When CsCl-type LaHg (Pm$\bar{3}$m, cubic) is calculated with MACE-MPA-0 (machine-learned potential), the volume is 30 Å³ per atom. As measured, LaHg (Pm-3m) has a volume of 28.25 Å³/atom (diffraction).

When Al1 La1 O6 Sc2 (P4/mmm, tetragonal) is calculated with SevenNet-0 (machine-learned potential), the volume is 14 Å³ per atom.